Computed values

[r2SCANh] Cs3Nb2AsSe11 (space group No. 9), on the r2SCAN+rVV10 structure: theoretical bandgap = 1.94 eV
[r2SCAN+D4] CuN3 (space group I41/a): theoretical min. direct gap = 1.17 eV; vs observed: band gap 4.17 eV
[B3LYP] Li2In2SiS6 (space group No. 9): average volume per atom = 23.7 Å³ per atom; vs observed: volume 21.87 Å³/atom (296 K, diffraction)
[vdW-DF2] Bi2CdS4 (space group C2/m): formation enthalpy = -0.49 eV/atom
[PBE0] Li2ZrF6 (space group No. 162) (remark: without LO-TO splitting): maximum zone-center phonon frequency (no LO-TO splitting) = 580 1/cm
[PBE+D3] Nb3Se5Cl7 (space group No. 11): a-axis length = 7.532 Å, b lattice parameter = 12.611 Å, lattice parameter c = 8.073 Å, β angle = 106.95 °
[PBE0] Eu2ZnGe2OS6 (space group No. 113): net magnetic moment μ = 1.17 μ_B/atom
[HSE] Ba4Ge3S9Cl2 (space group No. 173), on the r2SCAN+rVV10 structure: theoretical bandgap = 3.80 eV; vs observed: band gap 2.91 eV (hexagonal)
[revTPSS] rock salt CaSe: elastic stiffness constant C33 = 114 GPa, elastic stiffness constant C44 = 27.5 GPa, elastic stiffness constant C66 = 27.5 GPa
[QSGW with the vertex] double perovskite Ba2MgWO6, on the r2SCAN structure: theoretical bandgap = 5.44 eV
[B3LYP] In4Te3 (space group No. 58) (remark: it relaxed far from the starting structure): a-axis length = 13.389 Å, b lattice parameter = 17.484 Å, lattice parameter c = 4.503 Å; vs observed: a = 12.749 Å (single crystal, single-crystal X-ray diffraction, on the paper's own axes)
[HSE06+D3] BaCuB2O5 (space group C2): theoretical min. direct gap = 4.12 eV
[RPBE] UB4 (space group No. 127): spin contribution to the U magnetic moment = 1.13 μ_B
[r2SCAN+rVV10] Cs2MgGe3Se8 (space group No. 19): a-axis length = 7.677 Å, b lattice parameter = 12.608 Å, lattice parameter c = 17.796 Å; vs observed: a = 7.663, b = 12.724, c = 17.772 Å (293 K, diffraction, on the paper's own axes)
[optB86b-vdW] Nd2Zr2O7 (space group No. 227) (remark: 4f levels left out): theoretical min. direct gap = 3.54 eV
[r2SCAN+U+rVV10] Rb2CuCl4 (space group No. 64): average volume per atom = 27.7 Å³ per atom; vs observed: volume 28.70 Å³/atom (diffraction)
[LAK] alpha-V2O5: theoretical min. direct gap = 2.56 eV; vs observed: smallest direct gap 2.3 eV (powder, diffuse reflectance)
[LDA] KF (space group Fm-3m): theoretical min. direct gap = 6.37 eV; vs observed: band gap 10.8 eV
[HSE06 with spin-orbit coupling] In(OH)3 (space group No. 148), on the r2SCAN structure: theoretical bandgap = 4.63 eV; vs observed: In(OH)3 (Im-3): band gap 5.15 eV
[revPBE+D3] fcc Ni: net magnetic moment μ = 0.64 μ_B/atom; vs observed: saturation moment per atom 0.616 μB (fcc, ground state, T = 0)
[MACE-MPA-0 (a learned potential that was trained on PBE), at its own relaxed structure and not DFT's] Cr7C3 (space group No. 62): average volume per atom = 9.3 Å³ per atom; vs observed: volume 9.63 Å³/atom (diffraction)
[vdW-DF3-opt2] Pb4V2O4(Se2O5)(SeO3)4 (space group Fdd2): formation enthalpy = -1.38 eV/atom
[r2SCAN+rVV10] CaC2 (space group No. 139): average volume per atom = 15.7 Å³ per atom; vs observed: CaC2 (P-1): volume 16.32 Å³/atom (diffraction)
[BEEF-vdW] TmZn (space group No. 221): rigidity modulus μ of the isotropic aggregate = 34.8 GPa, E_iso = 88.5 GPa, effective isotropic Poisson ratio = 0.272, elastic stiffness constant C11 = 93.2 GPa, elastic stiffness constant C12 = 50.3 GPa, elastic stiffness constant C13 = 50.3 GPa; vs observed: shear modulus 38.1 GPa (single crystal, 300 K, Hill average of measured single-crystal elastic constants), Young's modulus 97 GPa (single crystal, 300 K, Hill average of measured single-crystal elastic constants), Poisson's ratio 0.27 (single crystal, 300 K, Hill average of measured single-crystal elastic constants), C11 103.03 GPa (300 K), C12 55.2 GPa (at 300 K)
[RPBE] hexagonal LaBr3 (space group P63/m) (remark: it relaxed far from the starting structure): formation enthalpy = -2.00 eV/atom; vs observed: formation enthalpy -904.3 kJ/mol (298.15 K, quoted from Cordfunke and Konings' critical assessment)
[r2SCAN+D4] o-Fe7C3 (space group No. 62): a-axis length = 4.489 Å, b lattice parameter = 6.841 Å, lattice parameter c = 11.788 Å; vs observed: a = 4.537, b = 6.892, c = 11.913 Å (diffraction, on the paper's own axes)
[r²SCAN] portlandite (Ca(OH)2) (remark: without LO-TO splitting): maximum zone-center phonon frequency (no LO-TO splitting) = 3804 1/cm; vs observed: highest zone-centre phonon 3620 cm⁻¹ (Raman spectroscopy)
[rVV10] GdAgGe (space group No. 189): formation enthalpy = -0.61 eV/atom
[HSE] Th3N4 (space group No. 166): formation enthalpy = -1.70 eV/atom; vs observed: formation enthalpy -309 kcal/mol (298 K)
[optB86b-vdW] Pb2NbO2(SeO3)2Cl (space group No. 4): a-axis length = 8.486 Å, b lattice parameter = 5.436 Å, lattice parameter c = 10.733 Å, β angle = 111.37 °
[r2SCAN+rVV10] Mo5Ge3 (space group No. 193): a-axis length = 7.397 Å, lattice parameter c = 5.099 Å
[PBE0] rhombohedral perovskite CsGeBr3: average volume per atom = 38.5 Å³ per atom